First-principles data

Calculations on BiGaSeO6 in P312 (on the lattice of BiGaTeO6) with PET-OMAD-S+D3(BJ) (machine-learned potential) yield a bulk modulus B0 of 99 GPa.

With DFT (r2SCAN), we obtain for rhombohedral CaUO4 a static k value of 18.1.

With DFT (LDA), we obtain for a sheet of ScSbSe3 (+1.6% biaxial strain in its plane) a calculated lowest direct bandgap of 1.296 eV.

With vdW-DF, we obtain for C5H5ClISb in P2_1/m a calculated lowest direct bandgap of 1.517 eV.

With DFT-PBEsol, we obtain for HfTa2NiSi4 (hafnium tantalum nickel silicide) in Pmm2 (at 3 gigapascals) a volume per atom of 14.6 Å³/atom.

With GAM, we obtain for C3H5N9 in P-1 (at 1.5 gigapascals) a calculated lowest direct bandgap of 3.303 eV.

With DFT-PBEsol, we obtain for K2ReF6 (potassium hexafluororhenate(IV)) in P-3m1 a net magnetic moment μ of 0.33 μ_B/atom.

Calculations on MnZrO3 (manganese zirconium oxide) in R3c (+1.5% (0001) biaxial strain, out-of-plane dimension fixed) with DFT-PBEsol yield a net magnetic moment μ of 0.00 μ_B/atom.

With HISS, we obtain for TiRh4Zn2Ge (titanium rhodium zinc germanide) in P4/mmm (ordered, space group P4/mmm, 33% unlike pairs) a calculated E_gap of 0.00 eV.

Calculations on CoPt3 in C2/m (spins parallel) with DFT (r2SCAN) yield a DOS within ~0.4 eV of EF of 0.924 states/eV per atom, a spin polarization near EF of -31.63 % and a maximum local spin moment of 2.217 Bohr magnetons. Measurements on CoPt3 (Pm-3m) find an ordered moment of 1.64 μB (for Co, polarized neutron diffraction).

With hybrid DFT (HSE06), we obtain for BAs (boron arsenide) in P4_2/mnm (fixed BP cell) a calculated lowest direct bandgap of 1.784 eV and a hole effective mass (harmonic mean over directions) of 0.311 m0. Experimentally, unstrained BAs (zinc blende, F-43m) has a smallest direct gap of 4.12 eV (300 K, spectroscopic ellipsometry).

Calculations on Y6NbO12 (yttrium niobium oxide) in R-3 with DFT (r2SCAN) yield a DOS within ~0.4 eV of EF of 0.568 states/eV per atom.